{"formula": "ZnHgO2", "sg": "I-4m2", "xc": "r²SCAN+rVV10", "E_form [eV per atom]": -0.91}
{"formula": "Cu2Si2As3P", "sg": "C2", "xc": "DFT (r2SCAN)", "magnetization M [μB/atom]": 0.00}
{"formula": "Mo4Ta2C3N3", "sg": "Imm2", "case": "spin-orbit: if heavy", "xc": "the bands' velocities (r²SCAN, with PBEsol's spin-orbit correction)", "plasma frequency ωp (r²SCAN, with any spin-orbit correction) [eV]": 2.82}
{"formula": "KBaInH6", "sg": "F-43m", "xc": "hybrid DFT (HSE06)", "calculated VBM–CBM gap [eV]": 2.50}
{"formula": "Hf2SiAsTe2", "sg": "P-4m2", "xc": "DFT (r2SCAN)", "magnetization M [μB/atom]": 0.00}
{"formula": "C15 Laves phase BaPd2", "sg": "Fd-3m", "xc": "DFT (r2SCAN)", "ρ [g/cc]": 9.04, "decomposition energy (negative if stable) [meV/atom]": -73, "atomization energy per atom [eV per atom]": 4.06, "density of states at the Fermi level [per eV per atom]": 0.19}
{"formula": "(10-12)-oriented Nb2Ti3C3N2 surface", "sg": "P6_3mc", "xc": "DFT (r2SCAN)", "surface energy [J/m2]": 2.56}
{"formula": "PbCa2S3", "sg": "P-3m1", "xc": "DD-RSH-CAM with spin-orbit coupling", "calculated VBM–CBM gap [eV]": 2.77}
{"formula": "K2Se3", "sg": "Cmc2_1", "xc": "r²SCAN+rVV10", "volume [Å³ per atom]": 29.9, "measured": "volume 30.89 Å³/atom (diffraction)"}
{"formula": "Cd2Te3O8", "sg": "P1", "xc": "strained cells' levels (r²SCAN, without spin-orbit coupling)", "conduction-band deformation potential [eV]": 1.4}
{"formula": "Ag2Au3In", "sg": "R32", "xc": "DFT (r2SCAN)", "calculated VBM–CBM gap [eV]": 0.00}
{"formula": "PtGeSe", "sg": "P2_13", "xc": "hybrid DFT (HSE06)", "calculated VBM–CBM gap [eV]": 1.13}
{"formula": "Bi2Pb2In", "sg": "I4/mmm", "xc": "DFT (r2SCAN)", "volume [Å³ per atom]": 30.6}
{"formula": "As2Se5", "sg": "Ama2", "xc": "r²SCAN+rVV10", "magnetization M [μB/atom]": 0.00}
{"formula": "NO3SBF4", "sg": "P1", "xc": "hybrid DFT (HSE06)", "calculated VBM–CBM gap [eV]": 3.53}
{"formula": "RhLaO3", "sg": "Pnma", "xc": "Meep, on r²SCAN with the gap of HSE06", "polarization extinction ratio (PER) of the wire grid at 193 nm [dB]": 39.3, "WGP transmission T (λ = 193 nm) [%]": 26}
{"formula": "(10-11)-oriented Ga2In6Sr3BaGe15 surface", "sg": "R3", "xc": "DFT (r2SCAN)", "surface energy [J/m2]": 0.66}
{"formula": "NaCl-type ThN", "xc": "DFT (r2SCAN)", "lowest principal plasma energy [eV]": 6.67, "median-to-maximum ratio of the plasma frequencies along the three principal axes": 1, "integrated solar absorptance A_sol of an optically flat surface [%]": 35, "light transmittance τv of a layer of thickness 10 nm under daylight illumination [%]": 68, "plasmonic FOM (−Re ε/Im ε) at 633 nm": 1.31, "reflectivity R(λ = 633 nm) [%]": 67}
{"formula": "Bi2KRbO6", "sg": "P4/mmm", "xc": "DFT (r2SCAN)", "current spin polarization (I_maj − I_min)/(I_maj + I_min) [%]": 0.00, "smallest unscreened plasma frequency for any polarisation direction [eV]": 2.49, "largest plasma energy ħω_p along any direction [eV]": 2.50, "product of bulk resistivity and electron mean free path [10⁻¹⁶ Ω m²]": 33.9, "resistivity–mean free path product along the most favorable axis [10⁻¹⁶ Ω m²]": 33.4, "ρ0λ along the worst transport axis [10⁻¹⁶ Ω m²]": 34.8}
{"formula": "La4BaSi3O13", "sg": "P-3", "case": "temperature: 300", "xc": "Boltzmann equation in the hybrid HSE06", "direction-averaged lattice thermal conductivity κ_lat at room temperature from the HSE06 phonon BTE [W/m·K]": 1.40, "smallest eigenvalue of κ_lat (HSE06, phonon BTE, T = 300 K) [W/m·K]": 1.32, "lattice thermal conductivity anisotropy ratio κ_max/κ_min at room temperature (BTE, HSE06)": 1.17, "mode-averaged phonon linewidth normalized by frequency at room temperature with the HSE06 hybrid functional [%]": 3.7, "relative weight of the Wigner coherence term in κ_lat at room temperature (BTE with the HSE06 hybrid functional) [%]": 34.07}
{"formula": "AlAgK2SbAs", "sg": "C2/m", "xc": "DFT (r2SCAN)", "shear elastic modulus [GPa]": 15, "Young's modulus (Y) [GPa]": 39}
{"formula": "Cu11Zn3GeS15", "sg": "P31m", "xc": "DFT (r2SCAN)", "volume [Å³ per atom]": 17.7}
{"formula": "PtRu", "sg": "P4/nmm", "xc": "DFT (r2SCAN)", "shear elastic modulus [GPa]": 146, "Young's modulus (Y) [GPa]": 377}
{"formula": "DyKF4", "sg": "P4/mmm", "xc": "DFT (r2SCAN)", "remark": "4f moments left out", "magnetization M [μB/atom]": 0.00}